Computed values

Within HSE06, CaMgSn in No. 216 is found to have a calculated direct band gap of 1.79 eV. TiSn2S4 in No. 55 was studied in r2SCAN+rVV10, where its calculated direct band gap equals 0.29 eV. Within HSE06, Ba3Al2P4 in No. 15 is found to have a calculated direct band gap of 1.76 eV. Experimentally, LiCuVO4 (Imma) has an optical gap of 2.15 eV (single crystal, along b, ellipsometry on cooling). lithium copper vanadate in No. 74 was studied in HSE06, where its calculated direct band gap equals 3.51 eV. Within HSE06, cubic potassium bismuthide in No. 225 is found to have a calculated direct band gap of 0.68 eV. Experimentally, Ca3Ti2O7 (Cmc21) has a band gap of 3.94 eV (single crystal, 300 K, optical absorption) and a density of 3.75 g/cm³ (annealed at 1200 C). Ca3Ti2O7 in No. 139 was studied in HSE06, where its calculated direct band gap equals 3.89 eV, its crystal density equals 3.81 g cm⁻³ and its formation energy ΔEcp relative to the most competing phases equals 58 meV atom⁻¹. lithium bismuthide in No. 191 was studied in HSE06, where its calculated direct band gap equals 1.24 eV. Within HSE06, CsInBr3 in No. 164 is found to have a calculated direct band gap of 2.72 eV. K4VSb3O12 in No. 166 was studied in HSE06, where its calculated direct band gap equals 3.32 eV. hexagonal lanthanum hydroxide was studied in HSE06, where its calculated direct band gap equals 5.41 eV. MoSI in No. 2 was studied in HSE06, where its calculated direct band gap equals 0.90 eV. KNaPtH4 in No. 47 was studied in HSE06, where its calculated direct band gap equals 1.59 eV and its crystal density equals 4.01 g cm⁻³. In experiments on RbSb (P212121), the band gap is 0.88 eV. Within HSE06, RbSb in No. 19 is found to have a calculated direct band gap of 1.13 eV. LiMg2OsH5 in Cmc21 was studied in r2SCAN, where its calculated direct band gap equals 1.58 eV. Within HSE06, NaBaCeBiO6 in No. 216 is found to have a calculated direct band gap of 3.60 eV. Within HSE06, CdInAlTe4 in No. 7 is found to have a calculated direct band gap of 2.15 eV. defect chalcopyrite mercury gallium telluride in No. 82 was studied in HSE06, where its calculated direct band gap equals 1.47 eV. CaNi2AlO6 in No. 40 was studied in r2SCAN+rVV10, where its calculated direct band gap equals 0.59 eV. Mg3TeO6 in R-3 was studied in HSE06, where its calculated direct band gap equals 5.40 eV. beryllium metaphosphate in No. 12 was studied in HSE06, where its calculated direct band gap equals 8.18 eV. Within r2SCAN+rVV10, sodium hydroxide in No. 198 is found to have a calculated direct band gap of 4.40 eV. ordered Rb0.5K0.5Te in No. 189 was studied in HSE06, where its calculated direct band gap equals 1.69 eV. Rb3K5Be8O12 in R3 was studied in r2SCAN+rVV10, where its calculated direct band gap equals 4.64 eV. Cr2VSe4 in No. 12 was studied in r2SCAN, where its calculated direct band gap equals 0.58 eV.